First-principles data

YNbO4 in P2/c, -2% biaxial strain in the (010) plane | SevenNet-l3i5 (machine-learned potential) | strain energy per atom 9.500 meV/atom | mean in-plane stress (negative in compression) -6.112 GPa
InAlO3 in R3c | LDA | electron band mass 0.28 m_e
AsTaCl8 in P2, on the lattice of SbTaCl8 | HSE06@PBE | computed minimum direct band gap 3.584 eV
Pt3Zn3Ge2 in Pm, biaxially strained by -2.4% in the (001) plane, cell otherwise fixed | PBEsol | computed band gap 0.0 eV
Sn2Si4C5Ge in Pm, +1.2% uniaxial strain along [100] | PBEsol | mean atomic volume 13 Å^3/atom
Mg6SSe5 in P3m1 | PBE | mean atomic volume 26 Å^3/atom
SbNbO4 in Cmmm, at 12 GPa | r²SCAN | lowest q = 0 optical phonon frequency ν_opt (minus sign if imaginary) -216.3 cm⁻¹
Na3Cl2I in P-3m1, biaxially strained by +2.4% in the (0001) plane, cell otherwise fixed | PBE | strain energy per atom 3.415 meV/atom | mean in-plane stress (negative in compression) 1.043 GPa
Si3CSn2 in P3m1, (0001) plane strained biaxially by +1.5% | SCAN (remark: doubtful: the average over energy may be far from the value at the Fermi level itself, and can even change the other way) | DOS within ~0.2 eV of E_F 0.081 states/eV per atom
HfWMo2N4 in C2/m, (001) plane strained biaxially by +3% | SevenNet-l3i5 (machine-learned potential) | mean atomic volume 11 Å^3/atom
ilmenite-type LiNbO3 in R-3, -1.5% biaxial strain in the (0001) plane | HSE06@PBE | computed band gap 5.9 eV; vs experimental value: unstrained LiNbO3 (R3c): band gap = 4.0 eV (approximate)
W2C in P-31m | PET-OMAD-S (machine-learned potential) | Hill-averaged shear modulus G_H 134.3 GPa | polycrystalline Young's modulus (Hill) 354.5 GPa | energy relative to the Pbcn phase -0.860 meV/atom | polycrystalline Poisson's ratio ν (Hill average) 0.319 | v_L (polycrystal) 5.454 km s⁻¹ | transverse sound velocity v_t of the polycrystalline aggregate 2.810 km s⁻¹; vs experimental value: Young's modulus = 444 GPa (polycrystal, extrapolated to zero porosity from the density dependence), Poisson's ratio = 0.286 (polycrystal)
Ca2H3PO6 in P-62m, uniaxial strain ∥ [0001]: +1.2% | LDA | mean atomic volume 10 Å^3/atom
α-Ga2O3 in R-3c, -1% biaxial strain in the (0001) plane | PBE | out-of-plane strain ε_⊥ for the (0001) orientation 0.716 %
ScAlP2 in P3m1 | HSE06 | computed band gap 2.5 eV
KBiTi2O6 in Fm-3m, lattice fixed to that of KBiHf2O6 | HSEsol | computed minimum direct band gap 2.502 eV; vs experimental value: unstrained K0.5Bi0.5TiO3 (alloy, P4mm): optical gap = 3.01 eV (ceramic, direct, UV-visible)
TiMoS2Te2 in P-6m2, (0001) plane strained biaxially by +1% | r²SCAN | DOS within ~0.2 eV of E_F 0.681 states/eV per atom
zinc blende gallium antimonide, (110) plane strained biaxially by +1.5% | revPBE+D3(BJ) (remark: without LO-TO splitting) | highest Γ-point phonon frequency 224 cm⁻¹; vs experimental value: GaSb (F-43m): highest zone-centre phonon = 226 cm⁻¹ (by Raman scattering, on a bulk sample)
ordered Ta0.5Nb0.5C in P-6m2 | SevenNet-0 (machine-learned potential) | lowest q = 0 optical phonon frequency ν_opt (minus sign if imaginary) 146.3 cm⁻¹
NbTaRuCo5 in Pmm2 | MACE-MPA-0 (machine-learned potential) | ΔH_f -0.2 eV/atom
FeSbTe4 in P2/m | rev-vdW-DF2 | unit-cell edge length a 5.527 Å | cell length b 3.936 Å | cell parameter along the c axis 7.368 Å | volumetric mass density 7.146 g cm⁻³ | nearest-neighbor distance averaged over all atoms 2.651 Å | cell angle beta (conventional cell) 94.18 °
Cu2Ni3Sn2 in Cm, (100) plane strained biaxially by +1.2% | PBE | unit-cell edge length a 10.81 Å | cell length b 4.014 Å | cell parameter along the c axis 5.339 Å | volumetric mass density 8.285 g cm⁻³ | nearest-neighbor distance averaged over all atoms 2.427 Å | d_min(Sn–first shell) 2.538 Å
FeCoSi4 in P4/mmm | r²SCAN | mean atomic volume 13 Å^3/atom
B2NAs in R3m | PET-MAD-S 1.6 (machine-learned potential) | ΔH_f 0.1 eV/atom
MnCoPd in I4mm | PBEsol (remark: doubtful) | DOS within ~0.2 eV of E_F 1.236 states/eV per atom | spin polarization ratio near the Fermi energy 15.43 %
Bi3As5 in R3m, at 2 GPa | PBE+D3 (remark: doubtful) | DOS within ~0.2 eV of E_F 0.075 states/eV per atom
SiSe2 (silicon diselenide) in Ibam | PBE+D3(BJ) | static dielectric constant ε_0 7
GeY2S4 in I-4m2, uniaxial strain ∥ [001]: +1.5% | PBE | unit-cell edge length a 5.493 Å | cell parameter along the c axis 11.16 Å | volumetric mass density 3.735 g cm⁻³ | nearest-neighbor distance averaged over all atoms 2.730 Å | d_min(S–first shell) 2.722 Å | longest S–X distance (X = first-shell neighbor) 2.848 Å
Al4PAs2Sb in Pmm2, +1.6% uniaxial strain along [100] | PBEsol | unit-cell edge length a 4.130 Å | cell length b 8.147 Å | cell parameter along the c axis 5.676 Å | volumetric mass density 3.570 g cm⁻³ | nearest-neighbor distance averaged over all atoms 2.447 Å | d_min(Sb–first shell) 2.618 Å
MgSnSe2 in P4mm | rev-vdW-DF2 | mean atomic volume 27 Å^3/atom
Ba2ScTaO6 in P4/mmm, (001) plane strained biaxially by -1.2% | HSE06+D3(BJ)-ATM | computed band gap 2.4 eV; vs experimental value: unstrained Ba2ScTaO6 (Fm-3m): band gap = 4.66 eV (powder, diffuse reflectance)
wurtzite GaN in P63mc, +3% biaxial strain in the (11-20) plane, other dimensions held | PBEsol (remark: without LO-TO splitting) | highest Γ-point phonon frequency 623 cm⁻¹; vs experimental value: unstrained GaN (P63mc): highest zone-centre phonon = 692 cm⁻¹ (300 K, inelastic x-ray scattering)